Calculated properties

At the r2SCAN level, K3TlF6 [P2_1/c, #14] shows a heat of formation of -2.66 eV atom⁻¹.
According to r²SCAN+rVV10, C16H13Cl2P [P-1] has a heat of formation of -0.02 eV atom⁻¹.
At the r²SCAN+rVV10 level, RbPt2Te3 [R-3m, #166] shows a heat of formation of -0.65 eV atom⁻¹.
According to r²SCAN+U, Ba2CaCuMn2F14 [C2/c] has a heat of formation of -3.34 eV atom⁻¹.
At the r2SCAN level, RuRhZnSi [F-43m, #216] shows a heat of formation of -0.59 eV atom⁻¹.
At the r2SCAN level, Sc3Pd4 [R-3, #148] shows a heat of formation of -0.92 eV atom⁻¹.
According to r2SCAN, Rb2HfO3 [Cmcm] has a heat of formation of -2.70 eV atom⁻¹.
At the r²SCAN+U level, TlInNpCl6 [P4_2nm, #102] shows a heat of formation of -1.65 eV atom⁻¹.
According to r2SCAN, ZrNiCuZn [F-43m] has a heat of formation of -0.29 eV atom⁻¹.
According to r2SCAN, Pa2RhC2 [I4/mmm, #139] has a heat of formation of -0.71 eV atom⁻¹.
According to r2SCAN, ScVNi2Sn2 [Pmn2_1, #31] has a heat of formation of -0.46 eV atom⁻¹.
At the r2SCAN level, BaCeO3 [Pnma] shows a heat of formation of -3.43 eV atom⁻¹. Experimentally, it has a formation enthalpy of -1690 kJ/mol (298.15 K, solution calorimetry in HCl + KI).
According to r2SCAN, HfFeGe [Pnma, #62] has a heat of formation of -0.56 eV atom⁻¹.
According to r²SCAN+U, CoV5(PO4)6 [P1, #1] has a heat of formation of -2.43 eV atom⁻¹.
According to r2SCAN, BaPdO(AsO4) [C2/c, #15] has a heat of formation of -1.65 eV atom⁻¹.
According to r²SCAN+rVV10, Rb2AgPbBr5 [Cmc2_1, #36] has a heat of formation of -1.35 eV atom⁻¹.